{"compound": "A-lanthanum(III) oxide", "system": "uniaxial [11-20] strain of +1.5%", "experiment": "unstrained La2O3 (P-3m1): static permittivity = 30 (approximate value)", "method": "r²SCAN", "static permittivity": 27}
{"compound": "Sr2Lu2Cu2Se3S3", "space_group": "Cm", "system": "+3% uniaxial strain along [010], other dimensions held", "method": "r²SCAN", "static permittivity": 16}
{"compound": "SrCa₂SSe₂", "space_group": "Immm", "system": "(001) plane strained biaxially by -3.6%", "method": "PBEsol", "static permittivity": 12}
{"compound": "Ba₄Tl₃InAs₄", "space_group": "Cm", "method": "PBEsol", "remark": "doubtful", "static permittivity": 18}
{"compound": "TlSbF6", "space_group": "R-3m", "system": "+4.5% shear strain between [1-100] and [11-20]", "method": "r²SCAN", "static permittivity": 9}
{"compound": "CsNaLiTaS4", "space_group": "I-4", "method": "PBEsol", "static permittivity": 8}
{"compound": "Ca₆ZrSe₈", "space_group": "Fm-3m", "system": "under an applied pressure of 2 GPa", "method": "r²SCAN", "static permittivity": 12}
{"compound": "NaO₂Cl", "space_group": "C2/c", "system": "uniaxial [001] strain of +1%", "method": "r2SCAN+D3(BJ)", "static permittivity": 4}
{"compound": "magnesium methanide", "space_group": "Fm-3m", "system": "(001) plane strained biaxially by +3%", "method": "r²SCAN", "static permittivity": 17}
{"compound": "hafnium dioxide", "space_group": "Pbcn", "experiment": "HfO2 (phase not stated): static permittivity = 24", "method": "PBEsol", "static permittivity": 23}
{"compound": "ordered Mg₂In₀.₅Ga₀.₅BiN₄", "space_group": "Pm", "method": "r²SCAN", "remark": "doubtful", "static permittivity": 11}
{"compound": "TiSn₂O₆", "space_group": "P-31m", "method": "PBEsol", "static permittivity": 35}
{"compound": "strontium indium oxide", "space_group": "Cmcm", "experiment": "SrIn2O4 (Pnma): static permittivity = 11.2 (polycrystal, infrared reflectivity)", "method": "r²SCAN", "static permittivity": 16}
{"compound": "YAgS₂", "space_group": "P-42₁m", "method": "PBEsol", "remark": "doubtful", "static permittivity": 18}
{"compound": "ordered MgS₀.₂Se₀.₂Te₀.₆", "space_group": "R3m", "method": "PBEsol", "static permittivity": 8}
{"compound": "La₃NOSeS", "space_group": "Cm", "method": "PBEsol", "static permittivity": 20}